Calculated properties

With MACE-MPA-0 (machine-learned potential), we obtain for AgCCo₃ in Pm-3m a polycrystalline longitudinal sound velocity of 5.850 km/s, a shear sound speed (polycrystalline) of 3.227 km/s and a Debye temperature (elastic) of 481.9 K. Calculations on 4H-silicon carbide (ε_biax = -1.5% in the (11-20) plane, all other strains zero) with DD-r2SCANH yield a calculated bandgap energy of 3.37 eV. In experiments on unstrained SiC (4H, P63mc), the band gap is 3.26 eV (300 K). With DFT-HSE06, we obtain for zeta′-Au₅Sn (at p = 10 GPa) a calculated bandgap energy of 0.00 eV. In the lab, Au5Sn (R32) at ambient pressure shows a band gap of 0 eV (a metal, no gap). With DFT-HSE06, we obtain for zircon lutetium orthovanadate a calculated lowest direct band-gap energy E_dir of 4.445 eV. In the lab, LuVO4 (I41/amd) shows a band gap of 3.87 eV (luminescence excitation spectra). With mTASK, we obtain for CdF₂Se₂Sr₂ in P-4m2 (cell parameters taken from Ba₂CdSe₂F₂) a calculated bandgap energy of 3.32 eV. Calculations on Cu2CdSiSTe2Se in Cm with PET-OMAD-S (machine-learned potential) (remark: without LO-TO splitting) yield a top zone-centre optical mode of 428 cm-1. Calculations on ordered Ba₀.₅Sr₀.₅As in P-6m2 (cell parameters taken from BaCaAs₂) with DFT-r2SCAN yield a ⟨dNN⟩ of 2.894 Å and a ⟨dNN⟩ (Sr site, 6-fold coordination) of 3.046 Å. Calculations on B1 indium nitride with DFT-HSE06 yield a V/N of 12.5 A^3/atom. As measured, InN (P63mc) has a volume of 15.39 Å³/atom (diffraction). Calculations on La₂NO₂PPd₂ in P4mm with DFT-r2SCAN (remark: doubtful: this method may have relaxed the cell to another structure than the given one) yield an E_f of -1.74 eV/atom. With DFT-r2SCAN, we obtain for BGa₃NSb₃ in Cm a ρ of 5.680 g/cm^3, a ⟨dNN⟩ of 2.142 Å, a length of lattice vector a of 12.80 Å, a unit cell dimension b of 3.937 Å, a c lattice constant of 7.054 Å and an interaxial angle β in the conventional cell of 99.77 degrees. Calculations on Al₂Ga₂P₃Sb in C2 with SG4 yield a hole effective mass mh* harmonically averaged over directions of 0.233 m_0, an isotropic shear modulus μ (Hill approximation) of 41.81 GPa, an isotropic Young's modulus in the Voigt–Reuss–Hill (VRH) scheme of 106.2 GPa, a ν (Hill average) of 0.270 and an empirical Vickers hardness estimate of 6.314 GPa. With revTPSS, we obtain for O₄PbZn₃ in P-4m2 a V/N of 13.8 A^3/atom. Calculations on RbSbSn in R3m with DFT (LDA) yield an E_f of -0.35 eV/atom. With LDA (VWN), we obtain for Zr3Ir6Fe2Co in C2/m a magnetic moment per atom of 0.30 Bohr magnetons per atom. With r2SCAN+SOC, we obtain for CaLi₄P₂ in R-3m a V/N of 16.6 A^3/atom. With DFT-HSE06, we obtain for ordered ScGa₀.₅Al₁.₅ in R-3m (remark: without LO-TO splitting) a top zone-centre optical mode of 452 cm-1.